InGaZnO4 (indium gallium zinc oxide) [R3m], +1.5% axial strain along [1-100] at fixed cross-section by PET-OMat-S (machine-learned potential) => E_strain 1.895 meV atom⁻¹, uniaxial stress (tension positive) 3.316 GPa
ordered AlAs0.75Sb0.25 [Pmm2], (100)-plane biaxial strain: -2.4%, cell clamped out of plane by PBE => ⟨d_NN⟩ 2.466 Å, minimum first-shell distance around Sb 2.607 Å, distance from Sb to its farthest first-shell neighbor 2.613 Å
beta1-NiZn by PBEsol => heat of formation -0.27 eV/atom
ordered AlSe0.75S0.25 [P3m1], (0001)-plane biaxial strain: +3%, cell clamped out of plane by PBE0@PBE => computed E_gap 2.53 eV
TaZrCN [R3m] by rSCAN (remark: doubtful: it includes the strain energy of another functional's geometry) => heat of formation -1.29 eV/atom
Na2Co2Si2O7 [Ama2] by PBE+U => highest spin magnetic moment among all atomic sites 2.690 μ_B
ordered NiP0.5As0.5 [P-6m2], ε_biax = +1% in the (0001) plane by LDA (remark: without LO-TO splitting) => top zone-centre optical mode 336 cm-1
anatase (TiO2), uniaxially strained by -2% along [001] by rigid-ion Morse (force field) => average volume per atom 11.3 Å³ per atom; vs measured: unstrained TiO2 (I41/amd): volume = 11.36 Å³/atom (diffraction)
TiGeO4 [Cmmm], at the lattice parameters of ZrGeO4 by PBEsol => ⟨d_NN⟩ 1.984 Å, mean bond length between the Ti site and its 6 nearest neighbours 2.020 Å
In4NAsSb2 [R3m] by r2SCAN (remark: doubtful: it includes the strain energy of another functional's geometry) => heat of formation 0.03 eV/atom
ordered Cd0.5Zn0.5Te [R3m] by MACE-MPA-0+D3(BJ) (machine-learned potential) => average volume per atom 31.8 Å³ per atom
Mo-Ti-Al compound MoTi2Al6 [C222] by PBEsol => density of electronic states g(E) within roughly 0.2 eV on either side of the Fermi level 0.929 states/eV per atom
Sc2O3 (scandium oxide) [R-3c], uniaxially strained by -1% along [1-100] by PBEsol => E_strain 0.825 meV atom⁻¹, uniaxial stress (tension positive) -2.288 GPa
ZB GaAs, ε_biax = +3% in the (001) plane by GFN1-xTB (tight binding) => average volume per atom 24.7 Å³ per atom; vs measured: unstrained GaAs (F-43m): volume = 22.59 Å³/atom (diffraction)
In2AlAs2Sb [Imm2] by LDA => cell parameter a 4.273 Å, unit-cell parameter b 4.299 Å, cell parameter along the c axis 18.13 Å, volumetric mass density 5.269 g cm⁻³, ⟨d_NN⟩ 2.579 Å, minimum first-shell distance around As 2.499 Å
MgCl2 (magnesium chloride), freestanding sheet by WC => effective mass of electrons 0.39 m₀
marcasite FeS2, ε_biax = -2% in the (001) plane by PBE => effective mass of electrons 1.48 m₀
ZnPtO3 [Cmcm], at 4 GPa by PBE (remark: doubtful) => hole effective mass m_h* harmonically averaged over directions 1.455 m₀
GaAl2As3 (gallium aluminum arsenide) [Imm2], uniaxially strained by -2.4% along [100] by LDA => hole effective mass m_h* harmonically averaged over directions 0.188 m₀, E_strain 4.755 meV atom⁻¹, uniaxial stress (tension positive) -2.856 GPa
CdNiCl4 (cadmium nickel chloride) [C2/m], uniaxially strained by -1.2% along [010] by rVV10 => distance from Cl to its farthest first-shell neighbor 2.667 Å, strain averaged over the two transverse directions 0.344 %
Ta2S5 (tantalum sulfide) [C2/m] by LDA (remark: doubtful: it includes the strain energy of another functional's geometry) => heat of formation -0.72 eV/atom
rock-salt HfN [Fm-3m] by CHGNet 0.3.0 (machine-learned potential) (remark: without LO-TO splitting) => top zone-centre optical mode 220 cm-1
GaAl3As4 [Cm] by PBE => hole effective mass m_h* harmonically averaged over directions 0.236 m₀
MgLa2MoO6 (magnesium lanthanum molybdenum oxide) [R-3] by r2SCAN => density of electronic states g(E) within roughly 0.2 eV on either side of the Fermi level 0.457 states/eV per atom, spin polarization near the Fermi level 100 %, highest spin magnetic moment among all atomic sites 1.627 μ_B